GGA-PBE predicts that cubic Ti₃Sb (-1.6% uniaxial strain along [001]) has a mean density of states in a window of roughly ±0.2 eV centred on EF of 1.690 states/eV per atom, an E_strain of 2.284 meV atom⁻¹ and an applied uniaxial stress (σ > 0 for tension) of -2.575 GPa.

GGA-PBE gives FeBC (P6₃mc) (+1% biaxial strain in the (11-20) plane) a mean density of states in a window of roughly ±0.2 eV centred on EF of 0.399 states/eV per atom, a spin polarization around the Fermi energy of -27.75 %, a highest spin moment of any atom of 2.576 Bohr magnetons, an E_strain of 1.987 meV atom⁻¹ and an average in-plane stress (σxx + σyy)/2 (tensile > 0) of 4.342 GPa.

r²SCAN gives Co2PtNiSi4 (Pm) (-2.4% uniaxial strain along [010]) a mean density of states in a window of roughly ±0.2 eV centred on EF of 0.260 states/eV per atom, an E_strain of 2.873 meV atom⁻¹ and an applied uniaxial stress (σ > 0 for tension) of -2.475 GPa.

GGA-PBE predicts that Sc₄GeAlC₂ (P6̄m2) (+3% uniaxial strain along [0001], other dimensions held) has a mean density of states in a window of roughly ±0.2 eV centred on EF of 0.452 states/eV per atom, an E_strain of 8.720 meV atom⁻¹ and an applied uniaxial stress (σ > 0 for tension) of 5.395 GPa.

LDA gives Ti₂CrS₂Se₄ (P3m1) a mean density of states in a window of roughly ±0.2 eV centred on EF of 0.455 states/eV per atom, a spin polarization around the Fermi energy of 46.16 % and a highest spin moment of any atom of 2.174 Bohr magnetons.

GGA-PBEsol gives Sn₂HfRuO₆ (P4/mmm) (at 8 GPa) a mean density of states in a window of roughly ±0.2 eV centred on EF of 0.379 states/eV per atom, a spin polarization around the Fermi energy of 9.96 % and a highest spin moment of any atom of 0.598 Bohr magnetons.

PBE+D3(BJ) predicts that TaSnS2Se2 (P3m1) has a mean density of states in a window of roughly ±0.2 eV centred on EF of 0.483 states/eV per atom.

In the lab, Co (cubic close-packed (fcc), nanocrystalline, Fm-3m) shows an ordered moment of 1.8 μB (film, 21.6 nm, for Co, 300 K, SQUID magnetometry). LDA predicts that Co (Fm3̄m) has a mean density of states in a window of roughly ±0.2 eV centred on EF of 1.171 states/eV per atom, a mean Fermi velocity ⟨vF⟩ of 3.658 10⁵ m/s, a spin polarization around the Fermi energy of -70.49 % and a highest spin moment of any atom of 1.624 Bohr magnetons.

r²SCAN predicts that RhNiAl₂ (P4/mmm) has a mean density of states in a window of roughly ±0.2 eV centred on EF of 0.403 states/eV per atom and a mean Fermi velocity ⟨vF⟩ of 4.743 10⁵ m/s.

GGA-PBE predicts that shandite-type Ni₃Sn₂S₂ (at 10 GPa) has a mean density of states in a window of roughly ±0.2 eV centred on EF of 0.458 states/eV per atom.

LDA gives Zr₆NiTe₂ (P6̄2m) a mean density of states in a window of roughly ±0.2 eV centred on EF of 0.610 states/eV per atom.

GGA-PBEsol predicts that IrPtO₄ (P3̄m1) (-1.6% biaxial strain in the (0001) plane) has a mean density of states in a window of roughly ±0.2 eV centred on EF of 0.428 states/eV per atom.

GGA-PBE predicts that AuAg2In3 (Amm2) has a mean density of states in a window of roughly ±0.2 eV centred on EF of 0.293 states/eV per atom.

PBE+D4 predicts that Ga₂Al₂N₃As (P3m1) (-1% uniaxial strain along [11-20]) has a mean density of states in a window of roughly ±0.2 eV centred on EF of 0.192 states/eV per atom, an E_strain of 0.674 meV atom⁻¹ and an applied uniaxial stress (σ > 0 for tension) of -1.518 GPa.

WC gives PtAu (R-3m) a mean density of states in a window of roughly ±0.2 eV centred on EF of 0.611 states/eV per atom and a mean Fermi velocity ⟨vF⟩ of 6.255 10⁵ m/s.

GGA-PBE gives ScTiO3 (Pm-3m) (at 4 GPa) a mean density of states in a window of roughly ±0.2 eV centred on EF of 0.512 states/eV per atom.

GGA-PBE gives TiWSi₄ (F222) (+1.6% biaxial strain in the (001) plane) a mean density of states in a window of roughly ±0.2 eV centred on EF of 0.332 states/eV per atom, an E_strain of 5.982 meV atom⁻¹ and an average in-plane stress (σxx + σyy)/2 (tensile > 0) of 4.332 GPa.

GGA-PBEsol gives WN (P6₃mc) a mean density of states in a window of roughly ±0.2 eV centred on EF of 0.682 states/eV per atom and a mean Fermi velocity ⟨vF⟩ of 3.960 10⁵ m/s.

r²SCAN predicts that a two-dimensional crystal of TiSSe has a mean density of states in a window of roughly ±0.2 eV centred on EF of 0.126 states/eV per atom.

rSCAN gives MgMnSc₂ (Pmm2) (at 8 GPa) a mean density of states in a window of roughly ±0.2 eV centred on EF of 0.793 states/eV per atom, a spin polarization around the Fermi energy of -17.35 % and a highest spin moment of any atom of 3.292 Bohr magnetons.

r²SCAN gives MoN (P6₃/mmc) (-2.4% biaxial strain in the (0001) plane, other dimensions held) a mean density of states in a window of roughly ±0.2 eV centred on EF of 0.327 states/eV per atom, an E_strain of 32.50 meV atom⁻¹ and an average in-plane stress (σxx + σyy)/2 (tensile > 0) of -23.14 GPa.

r²SCAN predicts that Ge₉C (Cm) (+3% biaxial strain in the (010) plane, other dimensions held) has a mean density of states in a window of roughly ±0.2 eV centred on EF of 0.058 states/eV per atom.

revPBE gives Fe₃CoPtNi (P4mm) (+1% biaxial strain in the (001) plane, other dimensions held) a mean density of states in a window of roughly ±0.2 eV centred on EF of 0.888 states/eV per atom, a spin polarization around the Fermi energy of -64.12 % and a highest spin moment of any atom of 2.834 Bohr magnetons.

r²SCAN gives Ti3Co3GeSi2 (P-6) a mean density of states in a window of roughly ±0.2 eV centred on EF of 0.684 states/eV per atom.